Calculated properties

Formula	Symmetry	System	Functional	Result	experiment
ordered Ta₀.₅Nb₀.₅S₂	R3m, No. 160	m/n superlattice, m = 2, n = 2	LDA	volume per atom 18 Å^3/atom	-
MnCoFe6Pd2Ni2	Pm	1 + 1 superlattice	HSE12	density of states N(E) averaged over approximately E_F ± 0.4 eV 0.229 states/eV per atom; spin polarization around the Fermi energy -22.19 %; maximum local spin moment 3.809 μB	-
Zn₂CdSb₂	P3̄m1, No. 164	-	HSE06	computed E_gap 0.0 eV	-
MoB	I4₁/amd, No. 141	-	MACE-MPA-0 (machine-learned potential)	formation energy per atom -0.5 eV/atom	formation enthalpy -103.9 kJ/mol (powder, 298 K)
Ni₃GeTe₂	-	two-dimensional crystal, two monolayers stacked with a 180° twist, tellurium above tellurium	HSE06+D3(BJ)	density of states N(E) averaged over approximately E_F ± 0.2 eV 0.365 states/eV per atom	-
AlZn₂La₂Ca₂	R3m, No. 160	m/n superlattice, m = 4, n = 4	r2SCAN	volume per atom 29 Å^3/atom	-
Pb3SeSI2	Cm	1 + 1 superlattice	r2SCAN	formation energy per atom -0.8 eV/atom	-
Ta2SnMoS6Se2	Pm	1 + 1 superlattice	r2SCAN+rVV10	density of states N(E) averaged over approximately E_F ± 0.4 eV 0.370 states/eV per atom	-
Ta₂ZrN	P4/nmm, No. 129	-	PBEsol	density of states N(E) averaged over approximately E_F ± 0.4 eV 0.666 states/eV per atom	-
ordered HgSe₀.₂₅Te₀.₇₅	P3m1, No. 156	-	SevenNet-l3i5+D3(BJ) (machine-learned potential)	volume per atom 34 Å^3/atom	-
SnPb₃Se₄	C2/m, No. 12	-	PBEsol	formation energy per atom -0.5 eV/atom	-
SnNi₆Sb	Fm3̄m, No. 225	m/n superlattice, m = 1, n = 1	PET-OMat-S (machine-learned potential)	formation energy per atom -0.2 eV/atom	-